First-principles data

Calculations on the (010) surface of PtNiSi2 (space group Pmc21) (5.9 Å film) with r²SCAN yield a WF of 4.77 eV.
In experiments on C (graphene, P63/mmc), the work function is 4.39 eV (monolayer, threshold X-PEEM). With rev-vdW-DF2, we obtain for a two-dimensional structure of graphite (C) (space group P6₃/mmc, no. 194) (1 layer) a WF of 4.40 eV.
With GGA-PBE, we obtain for a (001) film of NiSi (about 9 Å thick, with Ir for the outermost Ni) a WF of 4.80 eV.
With GGA-PBEsol, we obtain for the (110) surface of Ta2VC3 (space group I4/mmm) (4.4 Å film) a WF of 3.55 eV.